DFT results

compound	space group	method	remark	V/N [Å³/atom]	experiment
tetragonal SiGe₃S₈	I4̄2m	rev-vdW-DF2	-	22	-
orthorhombic TeO₂ (tellurium dioxide)	Pmc2₁	HSE06+D3	-	16	TeO2 (P41212): volume 14.70 Å³/atom (diffraction)
monoclinic Mg₂Zn₄Se₅Te	Cm	r²SCAN	-	25	-
hexagonal CdO (cadmium oxide)	P6₃/m	r²SCAN	-	20	CdO (Fm-3m): volume 12.94 Å³/atom (diffraction)
tetragonal BaSrFe₄Se₈	P4/m	SevenNet-0 (machine-learned potential)	not the ground state	24	-
orthorhombic Pt₃In₂Sb	Cmcm	PBEsol	-	20	-
tetragonal Ru₂GeSn	P4/mmm	r²SCAN	-	15	-
trigonal CrWCN	P3m1	PBEsol	-	9	-
trigonal Cd₂SnS₂Se	P3m1	PET-OMat-S (machine-learned potential)	-	23	-
orthorhombic CuGeO3	Pmma	LDA	not the ground state; doubtful	11	volume 11.98 Å³/atom (diffraction)
orthorhombic HgMg₂ZnTe₄	Pmm2	HSE06	-	33	-
PdSe2	Pa-3	r²SCAN	-	20	PdSe2 (Pbca): volume 21.20 Å³/atom (diffraction)
trigonal Pt₈Ag	P3̄1m	r²SCAN	-	15	-
monoclinic SrCaPb₂Te₄	P2/m	PBEsol	-	34	-
monoclinic Sn₆Se₂S₃	C2	r²SCAN	-	26	-
WPtNi2	I-4m2	MACE-MPA-0 (machine-learned potential)	-	13	-